Computed values

Calculations on cubic Ti (space group Fm-3m) with LDA yield a bulk modulus of 126 GPa. In the lab, Ti (α (hcp), P63/mmc) shows a bulk modulus of 108.4 GPa (293 K).
Calculations on InGaNSb (space group Pmm2) with GGA-PBEsol yield a bulk modulus of 76 GPa.
With GGA-PBE, we obtain for elpasolite Rb2KCrF6 a bulk modulus of 36 GPa.
Calculations on cubic KMnH3 (space group Pm-3m) with PET-OMat-S (machine-learned potential) yield a bulk modulus of 34 GPa.
With PET-OMat-S (machine-learned potential), we obtain for tetragonal Fe3PtNi (space group P4mm) a bulk modulus of 181 GPa.
With PET-MAD-S 1.6 (machine-learned potential), we obtain for rhombohedral Mg5S4Se (space group R3m) a bulk modulus of 55 GPa.
With GGA-PBE, we obtain for cubic CaF2 (space group Fm-3m) a bulk modulus of 79 GPa. As measured, CaF2 (Fm-3m) has a bulk modulus of 84.5 GPa (adiabatic).
Calculations on tetragonal Sc2Ga2YN5 (space group I-4m2) with SevenNet-l3i5 (machine-learned potential) yield a bulk modulus of 148 GPa.
Calculations on tetragonal YSc2AlN4 (space group P4/mmm) with MACE-MPA-0 (machine-learned potential) yield a bulk modulus of 182 GPa.
With PET-OMat-S (machine-learned potential), we obtain for CdHgS2 (space group P-4m2) (on the lattice of CdHgSe2) a bulk modulus of 25 GPa.
Calculations on Au (space group Fm-3m) with PBE+D3(BJ) yield a bulk modulus of 161 GPa. In experiments on it, the bulk modulus is 171 GPa (isothermal).
With GGA-PBEsol, we obtain for tetragonal Rb2PtCl4 (space group P4/mmm) a bulk modulus of 13 GPa.
Calculations on orthorhombic ZrGeO4 (space group Cmmm) with GGA-PBE yield a bulk modulus of 194 GPa. Measurements on ZrGeO4 (I41/a) find a bulk modulus of 238 GPa (high-pressure angle-dispersive powder X-ray diffraction).
With MACE-MPA-0 (machine-learned potential), we obtain for TaCr2CN2 (space group Amm2) a bulk modulus of 260 GPa.
Calculations on orthorhombic Mg3Sc3Tl2 (space group Amm2) with MACE-MPA-0 (machine-learned potential) yield a bulk modulus of 45 GPa.
Calculations on trigonal Ti3CN2 (space group P-3m1) with MACE-MPA-0 (machine-learned potential) yield a bulk modulus of 273 GPa.